DFT results

| compound | symmetry | case | theory | remark | result | experiment |
|---|---|---|---|---|---|---|
| PtS | P42/mmc | - | GFN1-xTB (tight binding) | doubtful: it relaxed to a cell whose proportions differ from the given one's by over 8%; without LO-TO splitting | highest optical phonon frequency at Γ 370 cm⁻¹ | - |
| SnS$_2$ | - | ultrathin sheet | PET-OMat-S (machine-learned potential) | - | minimum optical phonon frequency ω$_{min}$ at the Γ point (imaginary modes negative) 187.4 cm⁻¹ | - |
| tetragonal CuI | - | [110] axis strained by +2%, remaining dimensions unchanged | DFT (LDA) | - | minimum optical phonon frequency ω$_{min}$ at the Γ point (imaginary modes negative) 33.56 cm⁻¹ | - |
| γ-Li$_2$BeSiO$_4$ | - | (001) plane strained biaxially by -1.5%, remaining dimensions unchanged | PBE0@PBE | - | calculated smallest direct gap 8.569 eV | - |
| LaYAl2O6 | R32 | - | SevenNet-0+D3(BJ) (machine-learned potential) | without LO-TO splitting | highest optical phonon frequency at Γ 752 cm⁻¹ | - |
| SnGe7Se8 | Cm | - | rVV10 | - | electron effective mass 0.25 mₑ | - |
| Heusler TiNi$_2$Ga | - | - | PET-OMat-S (machine-learned potential) | - | average volume per atom 12.7 A^3/atom | volume 12.71 Å³/atom (diffraction) |
| Sb$_2$SeTe$_2$ | - | ultrathin sheet, +0.5% in-plane biaxial strain | revPBE | doubtful | valence band maximum below the vacuum level 4.98 eV | - |
| GaAlP2 | P-4m2 | +1.2% biaxial strain in the (110) plane | rSCAN | - | average volume per atom 20.8 A^3/atom | - |
| Ge$_5$Si$_3$ | #156 | - | GFN1-xTB (tight binding) | - | average volume per atom 23.4 A^3/atom | - |
| ZnHg3S4 | Cm | - | PET-OMAD-S (machine-learned potential) | - | average volume per atom 23.6 A^3/atom | - |
| Ge2Fe2O5 | P-3m1 | - | MS2 | - | density of states within about 0.2 eV of the Fermi energy 0.572 states/eV per atom; spin polarization near the Fermi level -52.98 %; maximum local spin moment 3.578 Bohr magnetons | - |
| ScNbVMo | #6 | - | PET-OMAD-S (machine-learned potential) | - | minimum optical phonon frequency ω$_{min}$ at the Γ point (imaginary modes negative) 125.3 cm⁻¹ | - |
| CrTaO4 | I41md | no spin | DFT-PBEsol | - | a-axis length 6.581 angstrom; c lattice constant 5.725 angstrom; volumetric mass density 7.956 g/cc; mean nearest-neighbour (NN) spacing 1.936 angstrom | - |
| delafossite CuInO2 | R-3m | +2.25% biaxial strain in the (11-20) plane, other dimensions held | DFT-PBE | - | calculated bandgap 0.00 eV | - |
| MoSTe | R3m | +3.6% biaxial strain in the (0001) plane, other dimensions held | PET-OMat-S+D3(BJ) (machine-learned potential) | - | minimum optical phonon frequency ω$_{min}$ at the Γ point (imaginary modes negative) 168.7 cm⁻¹ | - |
| TaMo2ReS8 | Pmm2 | -0.5% biaxial strain in the (010) plane | r2SCAN+D3(BJ) | - | strain energy 0.846 meV/atom; mean biaxial stress (tension positive) -1.422 GPa | - |
| HfCuTeSe | #160 | 8 GPa | DFT-PBEsol | - | a-axis length 3.579 angstrom; c lattice constant 20.23 angstrom; volumetric mass density 9.959 g/cc; mean nearest-neighbour (NN) spacing 2.582 angstrom; ⟨d⟩ from the Cu site to its 6 NNs 2.596 angstrom | - |
| GaB$_2$N$_2$P | #156 | - | hybrid DFT (HSE06) | - | calculated bandgap 1.55 eV | - |
| trigonal Se | P3221 | -0.8% biaxial strain in the (0001) plane | HSE06@PBE | - | calculated smallest direct gap 0.986 eV | unstrained Se (P3221): smallest direct gap 1.95 eV (at an unstated temperature) |
| Ga$_3$AlAs$_4$ | #25 | +3% axial strain in the [100] direction | DFT-PBEsol | - | average volume per atom 23.1 A^3/atom | - |
| CoNiAsI | P3m1 | - | DFT (LDA) | - | average volume per atom 19.3 A^3/atom | - |
| MnCo$_2$Ni$_3$ | #12 | - | DFT-PBEsol | - | ⟨d⟩ from the Mn site to its 12 NNs 2.491 angstrom | - |
| InAgOTe | #156 | - | HSEsol | - | calculated bandgap 0.00 eV | - |
| In$_2$Al$_2$O$_3$S$_3$ | #146 | 10 GPa | DFT-PBE | - | a-axis length 5.658 angstrom; c lattice constant 14.87 angstrom; volumetric mass density 5.168 g/cc; mean nearest-neighbour (NN) spacing 2.118 angstrom; shortest In–X distance (X in the first shell) 2.319 angstrom; maximum first-shell In–neighbour separation r$_{max}$ 2.679 angstrom | - |
| EuLiO$_2$ | #166 | - | DFT (r2SCAN) | - | maximum local spin moment 5.908 Bohr magnetons | - |
| GaAl$_3$N$_4$ | #6 | (010) plane strained biaxially by +2% | MACE-MPA-0+D3(BJ) (machine-learned potential) | - | average volume per atom 11.0 A^3/atom | - |
| BaMoS3 | P63/mmc | +1.6% biaxial strain in the (11-20) plane | SevenNet-l3i5 (machine-learned potential) | - | strain energy 2.884 meV/atom; mean biaxial stress (tension positive) 1.207 GPa | - |
| SrAl$_2$ZrO$_6$ | #121 | - | DFT (r2SCAN) | - | formation energy per atom -3.30 eV atom⁻¹ | - |
| SrAg$_4$BaO$_4$ | #5 | - | DFT-PBE | - | formation energy per atom -1.15 eV atom⁻¹ | - |
| TaN | #109 | (001) plane strained biaxially by -1% | DFT-PBEsol | - | electron effective mass 0.42 mₑ | - |
| cubic HfO$_2$ | #225 | - | DFT-PBEsol | - | harmonic mean of the directional hole effective masses 0.706 mₑ | - |